Calculated properties

At the r2SCAN+rVV10 level, orthorhombic Ca1 H2 Hf1 O4 in P21212, orthorhombic shows a mass density of 5.57 g/cc, an E_compound − E_competing phases of 19 meV per atom and a cohesive energy (E_coh) of 5.83 eV per atom.

At the DFT (r2SCAN) level, tetragonal Mo2 Na3 O13 W2 in I4/mmm, tetragonal shows a volume of 12.0 Å3/atom.

According to DFT (r2SCAN), beta-lithium nitride in P63/mmc, hexagonal has a volume of 8.4 Å3/atom. As measured, Li3N (P6/mmm) has a volume of 11.36 Å³/atom (diffraction).

According to DFT (PBE), FeBe2P2 in P-3m1 has a volume of 11.2 Å3/atom.

According to r2SCAN+D4, monoclinic phosphorus pentachloride in C2/m, monoclinic has a mass density of 2.28 g/cc and an E_compound − E_competing phases of -80 meV per atom. In the lab, PCl5 (P4/n) shows a density of 2.11 g/cm³ (293 K).

At the DFT (r2SCAN) level, cubic Ag1 Bi1 Li2 in F-43m, cubic shows a mass density of 7.01 g/cc, an E_compound − E_competing phases of 31 meV per atom, a cohesive energy (E_coh) of 2.47 eV per atom and an electronic DOS g(EF) of 0.008 per eV per atom.

According to r2SCAN+rVV10, orthorhombic Cd1 Cs1 Cu1 S2 in Cmme, orthorhombic has a mass density of 4.71 g/cc and a cohesive energy (E_coh) of 3.36 eV per atom.

At the DFT (r2SCAN) level, trigonal Ag1 Cu1 F6 in P312, trigonal shows a calculated min. direct gap of 1.20 eV.